Simulation summary

Task: estimate the SevenNet-0 (machine-learned potential) result for trigonal GaAl₂AsSb₂ (P3m1, #156) (-0.75% biaxial strain in the (0001) plane).
Answer: energy relative to the unstrained structure 0.851 meV atom⁻¹ and average in-plane stress (tensile positive) -0.662 GPa

Q: What does DFT-PBE give for tetragonal Sr₂NbTiO₆ (P4/mmm, #123)?
A: The V/N is 12.8 Å³ per atom.

Q: What does DFT (LDA) give for GaAl3B2As6 (Cm)?
A: The average electron effective mass is 0.22 m_e.

Task: estimate the AM05 result for trigonal HfTiNb₂C₂N₂ (P3m1, #156) (+2% uniaxial strain along [11-20]).
Answer: V/N 10.9 Å³ per atom

Q: What does PBE+D3(BJ) give for WS2 (P63/mmc) (-1.2% biaxial strain in the (0001) plane)?
A: The ε⊥ (normal to the (0001) plane) is 0.406 %.

Q: What does MACE-MPA-0 (machine-learned potential) give for monoclinic Zn₆GaAl₃O₁₂ (Cm, #8) (+1% uniaxial strain along [001])?
A: The energy relative to the unstrained structure is 0.416 meV atom⁻¹ and the stress along the uniaxial loading direction (positive for tension) is 1.200 GPa.

Q: What does DFT (LDA) give for orthorhombic SeF₄ (P2₁2₁2₁, #19)?
A: The harmonic average of the effective mass of holes over crystal directions is 1.472 m_e.

Q: What does LAK give for wurtzite AlN (P63mc)?
A: The V/N is 10.5 Å³ per atom.
Measurements on it find a volume of 10.43 Å³/atom (diffraction).